{"compound": "Cu3Pt2Co2", "space_group": "C2/m", "system": "+1.5% biaxial strain in (001), no Poisson relaxation", "method": "EAM (force field)", "E_strained − E_unstrained [meV per atom]": 6.186, "mean biaxial stress (tension positive) [GPa]": 5.265}
{"compound": "In3S4", "space_group": "Fd-3m", "system": "uniaxial [001] strain of -0.5%", "method": "PET-MAD-S 1.6 (machine-learned potential)", "E_strained − E_unstrained [meV per atom]": 0.069, "stress along the uniaxial loading direction (positive for tension) [GPa]": -0.175}
{"compound": "ordered InTe0.5Se0.5", "space_group": "Fmmm", "system": "-2.25% biaxial strain in (010), no Poisson relaxation", "method": "SCAN+rVV10", "E_strained − E_unstrained [meV per atom]": 7.300, "mean biaxial stress (tension positive) [GPa]": -1.780}
{"compound": "Sc4BiTe2Se", "space_group": "I4/mmm", "method": "r²SCAN", "a-axis length [Å]": 5.831, "unit-cell edge length c [Å]": 11.68, "mass density [g cm⁻³]": 6.049, "average nearest-neighbour interatomic distance [Å]": 2.833}
{"compound": "CdZrO3", "space_group": "R-3c", "method": "HSE", "mass density [g cm⁻³]": 6.453, "average nearest-neighbour interatomic distance [Å]": 2.117, "a-axis length [Å]": 5.594, "unit-cell edge length c [Å]": 14.34, "average nearest-neighbor distance at the 3-coordinate Cd site [Å]": 2.186}
{"compound": "Ag8In", "space_group": "I4/mmm", "method": "PET-OMAD-S (machine-learned potential)", "Hill shear modulus [GPa]": 35.94, "VRH Young's modulus [GPa]": 96.96, "C11 [GPa]": 161.7, "C12 [GPa]": 68.41, "C13 [GPa]": 89.91, "C33 [GPa]": 141.7}
{"compound": "SnGe2SeTe2", "space_group": "Cm", "system": "uniaxial [010] strain of -0.75%", "method": "LDA", "E_strained − E_unstrained [meV per atom]": 0.344, "stress along the uniaxial loading direction (positive for tension) [GPa]": -0.563}
{"compound": "IrLaAs", "space_group": "I41md", "system": "uniaxial [100] strain of -3%", "method": "GGA-PBEsol", "volume [A^3/atom]": 21.4}
{"compound": "RbMg4Sb3", "space_group": "P4/mmm", "system": "+0.5% uniaxial strain along [001]", "method": "HSE", "calculated Eg [eV]": 1.38}
{"compound": "ordered Co3Al2.5Ga1.5", "space_group": "Pm", "system": "Pm-type order, 50% pairs of dissimilar atoms", "method": "GGA-PBEsol", "mean density of states in a window of roughly ±0.4 eV centred on EF [states/eV per atom]": 0.705, "ΔE relative to the Pm ordered structure (75% unlike pairs) [meV per atom]": 1.359}
{"compound": "ordered Sn0.5Ge0.5Se", "space_group": "C2", "method": "PET-OMAD-S (machine-learned potential)", "ΔE vs. C2/m order [meV per atom]": -1.534}
{"compound": "TaTl2KSe4", "space_group": "I-42m", "method": "rVV10", "calculated smallest valence-to-conduction band gap at the same k-point [eV]": 2.047}
{"compound": "Ti3Te4", "space_group": "R-3m", "method": "rVV10", "ΔHf [eV/atom]": -0.38}
{"compound": "ZrAl3-type Pd3Mn", "method": "MS-B86bl", "remark": "not the ground state", "mean density of states in a window of roughly ±0.2 eV centred on EF [states/eV per atom]": 0.776, "spin polarization P close to the Fermi level [%]": -9.80, "largest local spin magnetic moment μ_spin [μ_B]": 4.088, "experimental value": "ordered moment 4.1 μB (long-period Cu3Au-type superlattice, powder, for Mn, neutron diffraction)"}
{"compound": "RuCa2LiO6", "space_group": "I4/m", "method": "r²SCAN", "mean density of states in a window of roughly ±0.2 eV centred on EF [states/eV per atom]": 0.317, "spin polarization P close to the Fermi level [%]": 98.46, "largest local spin magnetic moment μ_spin [μ_B]": 0.627}
{"compound": "PtReSe2Te2", "space_group": "P-3m1", "method": "r2SCAN+rVV10", "mean density of states in a window of roughly ±0.2 eV centred on EF [states/eV per atom]": 0.388, "spin polarization P close to the Fermi level [%]": 18.53, "largest local spin magnetic moment μ_spin [μ_B]": 1.463}
{"compound": "PtNa2C6N6", "space_group": "P-31m", "method": "HSE", "calculated Eg [eV]": 7.28}
{"compound": "As6S2Te7", "space_group": "C2/m", "method": "r2SCAN+D3(BJ)", "calculated Eg [eV]": 0.25}
{"compound": "NiTa5", "space_group": "Cmmm", "method": "PET-OMat-S (machine-learned potential)", "volume [A^3/atom]": 17.0}
{"compound": "C3H20N4O10", "space_group": "Fmm2", "system": "at 1 gigapascals", "method": "HSE06+D3(BJ)", "volume [A^3/atom]": 7.7, "experimental value": "C3H20N4O10 (Fmm2) at ambient pressure: volume 8.10 Å³/atom (diffraction)"}
{"compound": "Bi2Sc2Cs2S", "space_group": "I4/mmm", "method": "HSE", "calculated Eg [eV]": 0.00}
{"compound": "ordered Al0.5Ga0.5Te", "space_group": "P4/nmm", "system": "ε_biax = -1.5% in the (001) plane", "method": "GGA-PBEsol", "E_strained − E_unstrained [meV per atom]": 5.136, "mean biaxial stress (tension positive) [GPa]": -2.295}
{"compound": "Ga4PBi3", "space_group": "R3m", "method": "GGA-PBEsol", "volume [A^3/atom]": 28.6}
{"compound": "LaClAt2", "space_group": "R3m", "method": "r2SCAN+D3(BJ)", "bulk modulus [GPa]": 20}